When HfTi7Sn16O32 [I222] is calculated with r2SCAN, the net magnetic moment μ is 0.00 μ_B/atom.
We ran BEEF-vdW, on RPBE's structures on the (111) surface of Ni3Ga4Al3 [Im-3m] and found that its adsorption energy ΔE_H calculated with the BEEF-vdW functional is -0.09 eV, its adsorption energy ΔE_ads of CO calculated with the BEEF-vdW functional is -1.36 eV and its hydrogen adsorption energy minus CO adsorption energy calculated with the BEEF-vdW functional is 1.27 eV.
We ran r2SCAN on a single zinc impurity atom in Ta4SiC2 [Cmcm, no. 63] and found that its Zn solution energy E_sol is 0.29 eV, its heat of solution of zinc at its solubility limit is 0.29 eV and its volume change per Zn solute atom is 1.0 Å3.
When the (10-10) surface of TlInS [P31m] is calculated with r2SCAN+rVV10, the E_ads of intact CO2 with the calculation's own functional is -0.30 eV.
We ran r2SCAN on NaCsS [P4/nmm, no. 129] and found that its incompressibility is 23 GPa.
We ran r2SCAN on a (0001) slab of Hf6CN2 [P-31m, no. 162] and found that its vacuum work function is 4.53 eV.
When NiZn2SeO6 [C2/c, no. 15] is calculated with r2SCAN+U, the volume per atom is 10.5 Å3/atom.
We ran r2SCAN+U on Mo12In11FeO48 [Cmmm, no. 65] and found that its ΔE_f is -1.95 eV/atom.
When rock-salt ZnO [Fm-3m] is calculated with HSE06, the theoretical minimum vertical gap between the valence and conduction bands is 4.05 eV. When ZnO (hexagonal, P63mc) is measured, the band gap is 3.3 eV.
When AlAgNa2P2 [Ibam, no. 72] is calculated with r2SCAN+rVV10, the modulus of rigidity (G) is 29 GPa and the modulus of elasticity in tension is 73 GPa.
We ran r2SCAN on In2IrBa [Cmcm, no. 63] (face: (0 1 0), rich: In) and found that its γ_(010) (most stable termination, In-rich limit) is 0.51 J/m^2.
We ran HSE06 on Sr-fresnoite (TiSr2Si2O8) and found that its ΔE_f is -3.12 eV/atom.
We ran r2SCAN on a (110) slab of rock-salt PbTe [Fm-3m, no. 225] and found that its surface energy σ is 0.28 J/m^2.
We ran r2SCAN on a neutral Al vacancy in AlTiN2 [P4/mmm] (Al-rich) and found that its E_form is -0.83 eV.
We ran r2SCAN+rVV10, against HSE06's band edges on an interstitial Co atom in ordered Sb2Se2.625S0.375 [P-1, no. 2] and found that its defect donor level below the conduction band edge is 0.38 eV, its acceptor ionization energy is 1.09 eV and its ionization energy of the deepest defect level, measured from the nearer band edge is 0.64 eV.
We ran r2SCAN+rVV10 on HfCuNaSe3 [Pnma, no. 62] and found that its density is 6.41 g cm⁻³, its decomposition energy ΔE_d (compound minus competing phases) is -20 meV atom⁻¹ and its cohesive energy of the solid is 4.57 eV/atom.
When a (112) slab of ZnNi2Tb2 [Immm, no. 71] (spin polarization neglected) is calculated with PBEsol, the surface energy σ is 1.34 J/m^2.
When In2TeS5 [P1] is calculated with r2SCAN+rVV10, the density is 3.89 g cm⁻³, the decomposition energy ΔE_d (compound minus competing phases) is 114 meV atom⁻¹ and the cohesive energy of the solid is 3.27 eV/atom.
We ran the study of adsorption in HSE06+D4 (starting from r2SCAN+rVV10's structures) on a (010) slab of InCaI3 [Cmcm, no. 63] and found that its HSE06+D4 adsorption energy of hydrogen is 1.36 eV.
When Ta4Li2O11 [R-3c, no. 167] is calculated with r2SCAN+rVV10, the modulus of rigidity (G) is 59 GPa and the modulus of elasticity in tension is 158 GPa.
We ran HSEsol on Hg7CaTl24Br40 [I-4m2, no. 119] and found that its ΔE_f is -0.83 eV/atom.
We ran PBE0 on Mg3Al4Mo(HPO4)4(PO4)4·8H2O [P1] and found that its theoretical E_g is 2.37 eV.
We ran HSEsol on cubic BAs [F-43m] (no spin) and found that its theoretical minimum vertical gap between the valence and conduction bands is 4.11 eV and its density is 5.32 g cm⁻³. In experiments on BAs (F-43m), the density is 5.22 g/cm³. In experiments on BAs (zinc blende, F-43m), the smallest direct gap is 4.12 eV (300 K, spectroscopic ellipsometry).
We ran r2SCAN+rVV10 on Ba2Cd6In [P-3m1] and found that its modulus of rigidity (G) is 12 GPa and its modulus of elasticity in tension is 34 GPa.
When MnMgB2O5 [P-1, no. 2] is calculated with r2SCAN, with faces that a learned potential relaxed and DFT didn't, the nanoparticle formation energy ΔE_f at a size of 5 nm, using slab models relaxed only with a machine-learned interatomic potential is -2.516 eV/atom.
When wolframite-type MgWO4 [P2/c] is calculated with r2SCAN, the depth of the electron polaron state below the conduction band minimum is 1.25 eV, the self-trapping energy E_ST for electrons is 0.39 eV and the depth of the self-trapped electron level on W is 1.25 eV.
We ran r2SCAN+rVV10 on a (11-20) slab of rh-In2O3 and found that its surface energy σ is 1.74 J/m^2.
We ran r2SCAN on τ-Al3Ni20B6 and found that its ΔE_f is -0.40 eV/atom.
We ran r2SCAN on monoclinic VLiO3 and found that its ΔE_f is -2.53 eV/atom.
When the (310) surface of Sb2AsSe [Cm] is calculated with r2SCAN+rVV10, the surface energy σ is 0.34 J/m^2.
We ran r2SCAN on MoBe7Cd16O24 [Pm, no. 6] (remark: the magnetic order is undecided) and found that its net magnetic moment μ is 0.04 μ_B/atom.
When PbB2Se4 [P2_1/c, no. 14] is calculated with r2SCAN, without spin-orbit coupling, over all directions, the average electron effective mass is 0.72 m₀.